First-principles data

crystal & symmetry & system & functional & remark & result & experiment \\
\hline
KLiSe & P4/nmm & - & LDA & without LO-TO splitting & ω$_{max}$(Γ) 386 cm^-1 & - \\
antiperovskite Sc3InC & Pm-3m & - & PBE & without LO-TO splitting & ω$_{max}$(Γ) 428 cm^-1 & - \\
InAlPSb & P3m1 & - & PBEsol & - & ΔH$_{f}$ -0.12 eV atom⁻¹ & - \\
LaCu$_{2}$ & P6/mmm & under an applied pressure of 10 GPa & PBEsol & - & mean atomic volume 17.7 A^3/atom & LaCu2 (P6/mmm) at ambient pressure: volume = 20.76 Å³/atom (diffraction) \\
LiLa & P4/mmm & - & PBEsol & - & transverse wave speed c$_{T}$ in a polycrystalline solid 1.637 km s⁻¹; θ$_{D}$ from the mean sound velocity 179.8 K & - \\
BeZnS$_{2}$ & P6$_{3}$mc & - & PBEsol & - & average electron effective mass 0.40 m₀ & - \\
PbAs$_{2}$O$_{6}$ & P$\bar{3}$1m & cell parameters taken from PbSb$_{2}$O$_{6}$ & HSE03 & - & theoretical E$_{g}$ (direct) 2.145 eV & - \\
NiCu & R$\bar{3}$m & cell parameters taken from PtCu & WC & doubtful & average DOS within approximately ±0.2 eV of the Fermi level 1.137 states/eV per atom; spin polarization near E$_{F}$ -54.89 % & - \\
CoTi$_{3}$ & P4/mmm & - & EAM (force field) & - & C44 82.22 GPa; VRH Poisson's ratio 0.375; v$_{L}$ (polycrystal) 5.502 km s⁻¹; transverse wave speed c$_{T}$ in a polycrystalline solid 2.457 km s⁻¹; θ$_{D}$ from the mean sound velocity 327.6 K & - \\
ordered Ge$_{0.75}$Si$_{0.25}$ & P$\bar{4}$m2 & (001)-plane biaxial strain: +3% & GFN1-xTB (tight binding) & - & mean atomic volume 24.4 A^3/atom & - \\
Pb & Fm-3m & - & r2SCAN & doubtful & average DOS within approximately ±0.4 eV of the Fermi level 0.532 states/eV per atom & - \\
ordered Cs$_{0.75}$Na$_{0.25}$I & Pm$\bar{3}$m & - & PBEsol & doubtful: the cell and its end members may not have kept one structure & mixing enthalpy with respect to Fm$\bar{3}$m NaI and Fm$\bar{3}$m CsI 66.83 meV atom⁻¹ & - \\
TiAs & P63/mmc & on the lattice of TiS & LDA & - & average DOS within approximately ±0.2 eV of the Fermi level 1.004 states/eV per atom; Fermi-surface average of v$_{F}$ 3.212 10⁵ m/s & - \\
L12 LaPd$_{3}$ & Pm$\bar{3}$m & - & AM05 & - & theoretical electronic band gap 0.00 eV & band gap = 0 eV (a metal, no gap) \\
Al$_{2}$Cu & P$\bar{3}$m1 & - & PBEsol & - & C13 87.47 GPa; C33 198.3 GPa; C44 82.44 GPa; VRH Poisson's ratio 0.272; v$_{L}$ (polycrystal) 6.293 km s⁻¹; transverse wave speed c$_{T}$ in a polycrystalline solid 3.519 km s⁻¹ & Al2Cu (I4/mcm): Poisson's ratio = 0.34 \\
AlB2-type HfB$_{2}$ & P6/mmm & under an applied pressure of 5 GPa & r2SCAN & - & mean atomic volume 9.7 A^3/atom & HfB2 (P6/mmm) at ambient pressure: volume = 9.90 Å³/atom (diffraction) \\
ScAgSe2 & P-3m1 & - & PBEsol & - & mean atomic volume 20.8 A^3/atom & - \\
ordered Sc$_{0.5}$In$_{0.5}$N & P3m1 & (0001)-plane biaxial strain: +1.2% & PBEsol & - & unit cell dimension a 3.572 Å; lattice parameter c 5.351 Å; D$_{calc}$ 5.273 g/cm^3; nearest-neighbor distance averaged over all atoms 2.113 Å; distance from indium to the closest atom in its first coordination shell 2.152 Å; maximum distance from In to its first-shell neighbors 2.180 Å & - \\
hcp Mg & - & (10$\bar{1}$0)-plane biaxial strain: +4.5% & PBE+rVV10L & doubtful & E(ε) − E(0) 12.14 meV atom⁻¹ & - \\
AlB2-type VB$_{2}$ & - & - & PBE & without LO-TO splitting & ω$_{max}$(Γ) 915 cm^-1 & - \\
α-Ti & P63/mmc & - & PBEsol & - & lowest optical phonon frequency at Γ (imaginary shown as negative) 127.8 cm^-1; basal-plane resistivity due to electron-phonon scattering at 300 K 52.80 μΩ·cm; c-axis electron-phonon resistivity at 300 K 50.66 μΩ·cm; electron-phonon mass enhancement parameter λ 0.653; average distance an electron travels between collisions at 300 K 2.524 nm & resistivity = 46.9 μΩ cm (hcp (α), single crystal, in the basal plane, 300 K), resistivity = 48 μΩ cm (single crystal, along c, 273 K), electron–phonon coupling constant = 0.38 (by McMillan's formula, from Tc and Debye temperature, mu* = 0.13) \\
Sr$_{2}$ZnN$_{2}$ & I4/mmm & - & PBE & doubtful & hole effective mass m$_{h}$* harmonically averaged over directions 0.783 m₀ & - \\
LiGa$_{2}$Ge & Fm$\bar{3}$m & - & PBE & - & ΔH$_{f}$ -0.05 eV atom⁻¹ & - \\
ordered Cd$_{0.5}$Zn$_{0.5}$Se & P$\bar{4}$m2 & - & PBEsol & - & unit cell dimension a 4.125 Å; lattice parameter c 5.919 Å; D$_{calc}$ 5.536 g/cm^3; nearest-neighbor distance averaged over all atoms 2.500 Å & - \\
Ba & Im-3m & - & r2SCAN & - & average DOS within approximately ±0.2 eV of the Fermi level 1.241 states/eV per atom; Fermi-surface average of v$_{F}$ 3.937 10⁵ m/s; free-carrier plasma energy averaged over all directions 2.888 eV; ρ$_{0λ}$ averaged over transport directions 25.63 10⁻¹⁶ Ω m² & - \\
gamma-MoC & - & - & PBEsol & - & C13 178.1 GPa; C33 899.5 GPa; C44 274.4 GPa; VRH Poisson's ratio 0.218; v$_{L}$ (polycrystal) 9.027 km s⁻¹; transverse wave speed c$_{T}$ in a polycrystalline solid 5.418 km s⁻¹ & MoC (hexagonal): Poisson's ratio = 0.204 \\
half-Heusler HfPdSn & F-43m & - & PET-OMAD-S (machine-learned potential) & without LO-TO splitting & ω$_{max}$(Γ) 186 cm^-1 & - \\
cubic Li3Bi & Fm-3m & - & HSE06 & - & theoretical E$_{g}$ (direct) 1.655 eV & - \\
TiSiC$_{2}$ & P$\bar{4}$m2 & (110)-plane biaxial strain: -0.8% & HSEsol & doubtful: the step to a band edge, which was taken from another method's bands, may not hold here & theoretical electronic band gap 1.53 eV & - \\
AlBAs$_{2}$ & P$\bar{4}$m2 & - & PET-OMat-S (machine-learned potential) & - & mean atomic volume 18.6 A^3/atom & - \\
hcp Sc & - & under an applied pressure of 2 GPa & PBEsol & - & θ$_{D}$ from the mean sound velocity 389.8 K & Sc (P63/mmc) at ambient pressure: Debye temperature = 360 K (low-temperature value) \\
defect chalcopyrite ZnGa$_{2}$Te$_{4}$ & - & - & PET-OMAD-S (machine-learned potential) & - & Hill shear modulus 20.63 GPa; VRH Young's modulus 51.18 GPa; C11 49.64 GPa; C12 21.94 GPa; C13 25.13 GPa; C33 52.72 GPa & - \\